Computed values

crystal	symmetry	method	remark	result	experiment
Th2UPt7	I4/mmm	r2SCAN	-	site magnetic moment (max.) 1.79 μB; saturation magnetisation μ_0M_s 0.00 T; absolute spin polarisation at the Fermi level 0.0 %; energy by which FM order is favored over the best competing order -20 meV per magnetic atom	-
CrB-type NbB(010) slab	Cmcm, #63	PBE	-	surface energy 3.24 J/m2	-
NV⁻ center with Sn at a back site in 3C-SiC with 2.48% ¹³C and 1.8% ²⁹Si	-	r²SCAN hyperfine tensors in a cluster-correlation expansion	-	Ramsey decay time 0.713 µs; transverse relaxation time T2 1.46 ms	-
Sb2Se3	P21/c	r²SCAN+rVV10	-	atomic volume 28.7 Å³/atom	Sb2Se3 (Pnma): volume 26.92 Å³/atom (diffraction)
NdSeF	P4/nmm, #129	HSE06	4f levels left out	computed Eg 1.74 eV	-
ZrRhP	Pnma, #62	PBEsol	-	total magnetic moment per atom 0.00 Bohr magnetons per atom	-
ZrWRu2P2(11-1) slab	P21/m, #11	PET-MAD, on structures that it relaxed and DFT didn't	on (11−1), nearest to Ru and W	dissociation barrier of adsorbed N2 (MLIP, on MLIP-relaxed structures) 1.04 eV; N2 dissociation TS energy from a machine-learning potential on structures it optimized -0.81 eV; machine-learned force field (MLFF) energy of side-by-side N2 dissociation products at MLFF-optimized geometries -1.99 eV	-
HfO2: monoclinic HfO2 with 2 C and 1 N added, and 1 O removed, in charge state +1, structure fdbbdf	-	r2SCAN	-	energy relative to the starting structure -1.98 eV	-
SnSe with Na impurities at 10^20.3 cm⁻³, grown at 700 °C under conditions corresponding to 1 on a scale from anion-poor (0) to anion-rich (1)	-	HSE (33% exact exchange) defect energies in mass action	in holes, at the solubility limit	log10 doping limit (cm⁻³) 20.13	-
Ca2BiF	P21/c	HSE06	-	computed smallest direct gap 1.82 eV	-
BaRhGe3	I4mm, #107	PBE	-	density 7.03 g/cm³; E_hull (compound itself excluded from the hull) -29 meV per atom; cohesive energy Ec 4.34 eV atom⁻¹; DOS(EF) 0.38 per eV per atom	-
Pt6Sn2P(10-12) slab	P-62m, #189	r2SCAN	-	vacuum work function 4.75 eV	-